Task: estimate the HSE06 result for RaIn2H6 in R3m.
Answer: calculated band gap Eg 2.81 eV

Q: What does PBEsol+DMFT give for VSb2 in I4/mcm (-2% biaxial strain in the (110) plane)?
A: The calculated band gap Eg is 0.00 eV.

Q: What does mBEEF give for Ga2AlP2As in Imm2, orthorhombic?
A: The calculated band gap Eg is 2.10 eV.

Q: What does HSE06 give for MgNb2Ni3 in P4/mmm, tetragonal (ε_biax = +0.8% in the (001) plane)?
A: The calculated band gap Eg is 0.00 eV.

Q: What does HLE16 give for Rb2LiBi in Cmcm (-1% biaxial strain in the (001) plane)?
A: The calculated band gap Eg is 1.19 eV.

Q: What does LDA give for AuRhSe2 in R-3m, rhombohedral (remark: doubtful: the gap is so narrow that the bands may be crossed or inverted)?
A: The calculated band gap Eg is 0.07 eV.

Q: What does HSE12s+SOC give for Au3CuAg2 in C2/m, monoclinic (+3% axial strain in the [010] direction)?
A: The calculated band gap Eg is 0.00 eV.

Experimentally, unstrained Mg0.25Zn0.75Te (alloy, F-43m) has a band gap of 2.4 eV (UV-vis-NIR transmittance).
Q: What does HSE06 give for ordered Mg0.25Zn0.75Te in P-43m, cubic (ε_biax = +1.5% in the (110) plane)?
A: The calculated band gap Eg is 2.13 eV.

Task: estimate the HSE06 result for Ti2NbGe3 in P-6m2, hexagonal.
Answer: calculated band gap Eg 0.00 eV

Q: What does PBEsol+D3(BJ) give for CsGeO6I in P312, trigonal?
A: The calculated band gap Eg is 2.72 eV.

Task: estimate the SCAN+rVV10 result for YMo2Si2C in P4/mmm, tetragonal.
Answer: calculated band gap Eg 0.00 eV

Task: estimate the MN12-SX result for KN3 in R-3m.
Answer: calculated band gap Eg 4.46 eV